compound	symmetry	case	experiment	theory	remark	mean electron effective mass [m_e]
trigonal Ca₂PbBr₆	No. 164	-	-	PBEsol	-	0.69
rhombohedral Mg₃Zn₂O₅	No. 166	-	-	vdW-DF-cx	-	0.29
Na6AsPO8	P23	at 7.5 GPa	-	PBEsol	-	0.47
orthorhombic KBiSn₂O₆	No. 25	-	-	r2SCAN+rVV10	-	0.31
trigonal Ga₂PAs	No. 156	(0001) biaxial strain, ε∥ = +4.5%, ε⊥ = 0	-	PBEsol	-	0.03
CsBiO2	R-3m	-	-	PBE	-	0.34
rhombohedral YAlO₃	No. 155	uniaxially strained by -1% along [0001]	-	SCAN	-	0.55
tetragonal Pb₂HfTiO₆	No. 123	-	-	LDA	-	0.27
monoclinic Sc₂GeSnO₇	No. 8	-	-	PBE	-	0.52
rhombohedral LiAlTe₂	No. 160	-	-	LAK	-	0.17
rhombohedral ZnHfO₃	No. 161	[112̄0], [0001] shear strain component = +3%	-	PBEsol	-	0.39
TiSi2O6	C222	-2.4% biaxial strain in the (100) plane	-	PBE	-	2.64
trigonal YInGa₂O₆	No. 164	-	-	vdW-DF	-	0.28
WZ InP	-	biaxial ε∥ = -3%, (112̄0) plane	InP (P63mc): electron mass = 0.078 m_e (nanostructure, along c, magneto-photoluminescence up to 29 T)	PBEsol	doubtful	0.07
orthorhombic TiSi₃O₈	No. 65	-	-	LDA	doubtful	1.77
cubic LaAlO₃	-	biaxial ε∥ = +0.5%, (001) plane	-	PBE+D3(BJ)	-	0.56
tetragonal Ba₂SrTi₃O₉	No. 99	biaxial ε∥ = +1.2%, (001) plane	-	PBEsol	-	0.58
trigonal Al₂BN₃	No. 156	2 GPa	-	PBE	doubtful	0.67
monoclinic Ti₃N₂O₃	No. 8	-	-	r²SCAN	-	0.95
orthorhombic Pb₂HfSnO₆	No. 38	-	-	LAK	-	0.34
orthorhombic CsNbWO₆	No. 74	(100) biaxial strain, ε∥ = +4.5%, ε⊥ = 0	-	PBEsol	-	0.87
Si2CO6	C222	-	-	PBEsol	-	0.54
rhombohedral Li₂TaNbO₆	No. 148	-	-	PBE	-	0.62
InGa3Te4	P3m1	-	-	r2SCAN+D3(BJ)	-	0.30